Calculated properties

HSE06+D3 run on Ba3Bi2TeO9 (P-3c1) finished: unit cell dimension a = 6.151 Å, unit-cell parameter c = 14.577 Å [measured: a = 6.183, c = 14.864 Å (diffraction)]
HSE06+D3 run on Cu3SbSe3 (Pnma) finished: unit cell dimension a = 7.897 Å, lattice constant b = 10.473 Å, unit-cell parameter c = 6.632 Å [measured: a = 7.987, b = 10.614, c = 6.837 Å (diffraction, on the paper's own axes)]
rVV10 run on K2EuGeSe5 (P21/c) finished: unit cell dimension a = 11.968 Å, lattice constant b = 10.017 Å, unit-cell parameter c = 8.856 Å, unit-cell angle β = 89.44 °
PBE+U run on wolframite-type iron tungstate finished: unit cell dimension a = 4.817 Å, lattice constant b = 5.755 Å, unit-cell parameter c = 5.054 Å, unit-cell angle β = 90.25 ° [measured: a = 4.725, b = 5.696, c = 4.95 Å (neutron powder diffraction, on the paper's own axes)]
RPBE run on H4B2O4 (P21/c) (remark: it relaxed far from the starting structure) finished: unit cell dimension a = 10.399 Å, lattice constant b = 7.882 Å, unit-cell parameter c = 9.163 Å, unit-cell angle β = 132.99 °
optB86b-vdW run on cubic strontium germanate finished: unit cell dimension a = 3.823 Å
RPBE run on Ba5(BO3)3F (Pnma) finished: unit cell dimension a = 7.869 Å, lattice constant b = 15.326 Å, unit-cell parameter c = 10.458 Å [measured: a = 7.608, b = 14.83, c = 10.287 Å (293 K, diffraction, on the paper's own axes)]
PBE run on Ba2YGaTe5 (Cmc2_1) finished: unit cell dimension a = 4.499 Å, lattice constant b = 20.554 Å, unit-cell parameter c = 14.212 Å [measured: a = 4.441, b = 20.035, c = 14.053 Å (153 K, diffraction, on the paper's own axes)]
HSE06 run on Na2IrO3 (C2/m) finished: unit cell dimension a = 5.450 Å, lattice constant b = 9.392 Å, unit-cell parameter c = 5.589 Å, unit-cell angle β = 109.33 ° [measured: a = 5.43, b = 9.4, c = 5.61 Å (single crystal, single-crystal XRD, on the paper's own axes)]
PBE run on Mg2Si (Fm-3m) finished: unit cell dimension a = 6.364 Å [measured: a = 6.35 Å (β (antifluorite), precipitate in Al alloy matrix)]
vdW-DF3-opt2 run on ScAlO3 perovskite (Pnma) finished: unit cell dimension a = 5.237 Å, lattice constant b = 7.228 Å, unit-cell parameter c = 4.936 Å [measured: a = 5.232, b = 7.204, c = 4.937 Å (diffraction, on the paper's own axes)]
r2SCAN run on L21 Co2TiAl finished: unit cell dimension a = 5.830 Å [measured: a = 5.848 Å (L2_1)]